DFT results

| Compound | Space group | System | Method | Remark | Result | experimental value |
|---|---|---|---|---|---|---|
| NaVCl6 | R-3 | - | PET-OMAD-S (machine-learned potential) | - | ΔHf -1.19 eV atom⁻¹ | - |
| Ti2ZrVGe2 | P-4m2 | (001) biaxial strain, ε∥ = -1.5%, ε⊥ = 0 | HSEsol | - | computed band gap 0.00 eV | - |
| L21 VNi2Ga | - | - | PET-OMAD-S (machine-learned potential) | - | lowest zone-center optical phonon frequency (negative if imaginary) 135.0 cm⁻¹ | - |
| Sn5C3 | I-42m | - | PET-OMat-S+D3(BJ) (machine-learned potential) | - | bulk modulus K 87 GPa | - |
| L12 trinickel silicide | - | +2% [110] uniaxial strain, lateral dimensions fixed | HSE06 | - | lowest zone-center optical phonon frequency (negative if imaginary) 182.3 cm⁻¹ | - |
| CaPbGa2O5 | Cm | - | r²SCAN | - | one-third of the trace of the high-frequency dielectric tensor 4.638; long-wavelength index of refraction (isotropic average) 2.154 | - |
| scandium orthoniobate (ScNbO4) | C2/m | - | r²SCAN | without LO-TO splitting | highest optical phonon frequency at Γ 869 cm⁻¹ | - |
| LaNiSiN | P4/nmm | - | PBEsol | - | stiffness matrix element C33 287.1 GPa; stiffness matrix element C44 78.53 GPa; Poisson's ratio νH in the Hill approximation 0.297; longitudinal sound velocity vl (polycrystalline) 6.052 km/s; transverse acoustic velocity vT in polycrystalline form 3.250 km/s; θD from the mean sound velocity 439.0 K | - |
| LaYP2 | P4/mmm | - | r²SCAN | - | ΔHf -1.81 eV atom⁻¹ | - |
| Ta3Ru | Immm | - | r²SCAN | - | ΔHf -0.28 eV atom⁻¹ | - |
| Pt2FePd5 | I4/mmm | - | EAM (force field) | - | bulk modulus K 239 GPa | - |
| YTiN | P4/nmm | - | r²SCAN | - | mass density 5.188 g cm⁻³; mean distance to the closest neighbouring atom 2.148 angstrom; a 3.456 angstrom; c-axis lattice parameter 8.083 angstrom; mean N-site bond distance (CN = 6) 2.372 angstrom | - |
| V4Ni | C2/m | under biaxial strain of -1.5% in the (001) plane | PBEsol | - | lowest zone-center optical phonon frequency (negative if imaginary) 136.3 cm⁻¹ | - |
| In5Ga2N7 | I-4m2 | - | PET-OMAD-S (machine-learned potential) | - | isotropic shear modulus μ (Hill approximation) 58.53 GPa; E_VRH 154.4 GPa; stiffness matrix element C11 236.8 GPa; stiffness matrix element C12 65.94 GPa; stiffness matrix element C13 121.0 GPa; stiffness matrix element C33 188.4 GPa | - |
| K2MgGeSe2S2 | C2 | - | rev-vdW-DF2 | - | mixing enthalpy with respect to I-42m K2MgGeSe4 and I-42m K2MgGeS4 6.057 meV atom⁻¹ | - |
| SbSBr | P3m1 | - | r2SCAN+D3(BJ) | - | ΔHf -0.55 eV atom⁻¹ | - |
| Cs2BaCd2Se4 | C2/m | +1.2% uniaxial strain along [100] | r²SCAN | - | d_max from Ba to its first coordination shell 3.863 angstrom; ⟨ε⊥⟩ -0.199 % | - |
| In2AlN3 | P3m1 | at 15 GPa | PBEsol | - | V/N 12.7 Å3/atom | - |
| Sr4Br3Cl5 | Pm | - | PBEsol | - | V/N 31.1 Å3/atom | - |
| InGaB2N4 | I-42m | - | DD-RSH-CAM | - | computed Eg^dir 3.705 eV | - |
| K3NbO4 | I4/mmm | - | PBEsol | without LO-TO splitting | highest optical phonon frequency at Γ 756 cm⁻¹ | - |
| Sr5ZnO6 | C2/m | - | r²SCAN | doubtful: two programs disagree under PBEsol | hole effective mass mh* harmonically averaged over directions 0.959 m0 | - |
| Mg2CdZnTe4 | Pmm2 | - | HSE06 | - | ΔHf -0.81 eV atom⁻¹ | - |
| Rh3Zn | Pm-3m | - | HSE06 | - | V/N 13.6 Å3/atom | - |
| NbFeCoSi | F-43m | - | HSE06 | - | electronic density of states near the Fermi level (within about 0.2 eV) 0.112 states/eV per atom; near-EF spin polarization 76.67 %; maximum site-projected spin moment 1.441 Bohr magnetons | - |
| B2Al2N3As | Pmm2 | - | LAK | - | electronic density of states near the Fermi level (within about 0.2 eV) 0.174 states/eV per atom | - |
| ZrCu5Sb | P4/mmm | - | PBEsol | - | ΔHf 0.14 eV atom⁻¹ | - |
| Ti4PdInC2 | P-6m2 | - | PET-OMAD-S (machine-learned potential) | without LO-TO splitting | highest optical phonon frequency at Γ 660 cm⁻¹ | - |
| AgZnScSe3 | Cm | constrained to the AgZnGaSe3 lattice | PBEsol | without LO-TO splitting | highest optical phonon frequency at Γ 318 cm⁻¹ | - |
| VPd7 | I4/mmm | uniaxially strained by -1% along [110] | HSE06 | without LO-TO splitting | highest optical phonon frequency at Γ 239 cm⁻¹ | - |
| α-Ta2C | P-3m1 | - | PBEsol | - | V/N 13.6 Å3/atom | volume = 13.77 Å³/atom (293 K, diffraction) |
| LaPdSi | P-6m2 | uniaxially strained by -2.4% along [1-100] | PET-MAD-S 1.6 (machine-learned potential) | - | V/N 22.2 Å3/atom | - |